* trigonal yttrium indium nitride YIn₂N₃ [P3̄m1, #164]: DFT-PBE (remark: doubtful) hole effective mass (harmonic mean over directions) 0.664 mₑ
* cubic Li₃In intermetallic [Fm3̄m, #225], [110] axis strained uniaxially by +1.5%: DFT-PBE V/N 18.5 Å³ per atom
* BiSeBr [Pnma], +0.8% uniaxial strain along [100]: PBE+D3(BJ) unit-cell parameter a 8.285 Å, b-axis length 4.109 Å, lattice constant c 10.30 Å, theoretical density 6.966 g/cm3, mean NN distance 2.860 Å, shortest Br–X distance (X in the first shell) 3.068 Å [experiment: BiSeBr (Pnma): a = 8.214, b = 4.108, c = 10.477 Å (powder XRD, on the paper's own axes); unstrained BiSeBr (Pnma): density = 6.94 g/cm³ (298 K, X-ray)]
* tetragonal ordered In₀.₅Al₀.₅Bi [P4̄m2, #115], ε_biax = +2.4% in the (001) plane: rSCAN V/N 36.3 Å³ per atom
* Zr3TiO8 [Amm2], -1.5% uniaxial strain along [100]: DFT-PBE (remark: doubtful) hole effective mass (harmonic mean over directions) 1.617 mₑ
* ZrTa2N3 [C2/m], at 10 GPa: DFT-r2SCAN calculated Eg 0.00 eV
* monoclinic Cd₄S₂SeTe [Pm, #6], external pressure of 1.5 GPa: Stillinger-Weber (force field) V/N 26.9 Å³ per atom
* rhombohedral sodium chromium platinum fluoride Na₄CrPtF₁₂ [R3̄m, #166]: DFT-r2SCAN calculated Eg 0.00 eV
* rhombohedral Co₆HgSn intermetallic [R3̄m, #166]: DFT-PBEsol V/N 12.7 Å³ per atom
* rock-salt LiCl [Fm3̄m, #225]: GW (G0W0 from PBE) calculated Eg 9.10 eV [experiment: optical gap = 8.6 eV (lowest absorption peak)]
* trigonal silver hydride Ag₂H [P3̄m1, #164]: DFT (LDA) unit-cell parameter a 2.891 Å, lattice constant c 4.828 Å, theoretical density 10.30 g/cm3, mean NN distance 2.095 Å
* LiNbO3-type MgSiO₃: rigid-ion Morse (force field) shear modulus (VRH average) 93.31 GPa, isotropic Young's modulus in the Voigt–Reuss–Hill (VRH) scheme 243.6 GPa, elastic stiffness c11 423.2 GPa, elastic stiffness c12 174.7 GPa, elastic stiffness c13 97.65 GPa, elastic stiffness c33 324.1 GPa [experiment: MgSiO3 (perovskite (GdFeO3 type), Pnma): shear modulus = 184.2 GPa (Hill average); MgSiO3 (phase not stated): Young's modulus = 90 GPa (ceramic)]
* AlBNP [Cm]: DFT-PBEsol density of states within about 0.2 eV of the Fermi energy 0.129 states/eV per atom
* Ni3CuAl4 [R-3m], -2% biaxial strain in the (0001) plane: SevenNet-l3i5 (machine-learned potential) E_strained − E_unstrained 9.134 meV/atom, mean in-plane normal stress in the tension-positive convention -6.157 GPa
* orthorhombic Au₄In₇Bi intermetallic [Amm2, #38], ε_biax = +1.6% in the (100) plane: RPBE V/N 26.9 Å³ per atom
* tetragonal titanium tungsten oxide TiWO₅ [I4mm, #107]: DFT-PBEsol (remark: doubtful) hole effective mass (harmonic mean over directions) 1.416 mₑ
* LiBiO3 [R-3]: DFT-PBEsol electron band mass 0.36 mₑ
* orthorhombic strontium manganese oxide Sr₂Mn₂O₅ [Pbam, #55]: SCAN (remark: not the ground state) maximum atom-resolved spin moment 3.606 Bohr magnetons [experiment: ordered moment = 3.44 μB (for Mn, at 20 K, by neutron diffraction, on a powder)]
* tetragonal CdTeMoO₆ [P4̄2₁m, #113], ε_biax = -3% in the (001) plane: rev-vdW-DF2 unit-cell parameter a 5.142 Å, lattice constant c 9.266 Å, theoretical density 5.856 g/cm3, mean NN distance 1.877 Å, shortest Mo–X distance (X in the first shell) 1.732 Å, distance from Mo to its farthest first-shell neighbor 1.850 Å [experiment: unstrained CdTeMoO6 (tetragonal, P-421m): a = 5.284 Å, density = 5.682 g/cm³ (calculated from X-ray cell)]
* hexagonal ThGa₂ intermetallic [P6/mmm, #191], under biaxial strain of +1.5% in the (0001) plane, other dimensions fixed: DFT-r2SCAN (remark: without LO-TO splitting) highest optical phonon frequency at Γ 247 cm-1
* alpha-quartz SiO₂, ε_biax = -1% in the (0001) plane: non-SCC DFTB (tight binding) (remark: without LO-TO splitting) highest optical phonon frequency at Γ 1174 cm-1 [experiment: unstrained SiO2 (P3221): highest zone-centre phonon = 1157 cm⁻¹ (1.5 K, infrared reflectivity fit)]
* monoclinic Ga₄Al₂P₃As₃ [Pm, #6]: PET-OMat-S (machine-learned potential) wavenumber of the lowest-lying optical phonon at the Brillouin zone centre (negative if imaginary) 61.65 cm-1
* YAl2BN4 [Cm], at 6 GPa: DFT-r2SCAN V/N 9.5 Å³ per atom
* Sc5InN6 [C2/m], +1.6% biaxial strain in the (001) plane, other dimensions held: DFT-PBE mean NN distance 2.259 Å, shortest In–X distance (X in the first shell) 2.341 Å, distance from In to its farthest first-shell neighbor 2.368 Å
* trigonal ordered Si₀.₅Sn₀.₅ [P3m1, #156], ε_biax = +1.5% in the (0001) plane: DFT-PBE (0001) out-of-plane strain -0.821 %
* InSb-I, ε_biax = +3% in the (001) plane: PET-OMat-S (machine-learned potential) E_strained − E_unstrained 8.226 meV/atom, mean in-plane normal stress in the tension-positive convention 1.323 GPa
* Li2ZnOSe [P4/mmm]: PBE+U (remark: without LO-TO splitting) highest optical phonon frequency at Γ 495 cm-1
* orthorhombic lead hafnium titanium oxide Pb₂HfTiO₆ [Imm2, #44]: DFT-r2SCAN (remark: doubtful: it includes the strain energy of another functional's geometry) formation energy -2.63 eV atom⁻¹
* hexagonal ZnSe: DFT-PBE theoretical density 5.074 g/cm3, mean NN distance 2.483 Å, unit-cell parameter a 4.050 Å, lattice constant c 6.652 Å, mean Zn-site bond distance (CN = 4) 2.485 Å [experiment: density = 5.26 g/cm³ (wurtzite, 300 K), a = 3.996 Å (wurtzite, 298 K, metastable phase)]
* cubic SbRb₃: DFT-r2SCAN V/N 43.3 Å³ per atom
* Hg2Mg3S4Se [R3m], -1% biaxial strain in the (0001) plane: SevenNet-0 (machine-learned potential) E_strained − E_unstrained 1.215 meV/atom, mean in-plane normal stress in the tension-positive convention -0.779 GPa
* CSi3 [P-4m2], at 6 GPa: DFT (LDA) electronic DOS g(EF) 0.140 states/eV per atom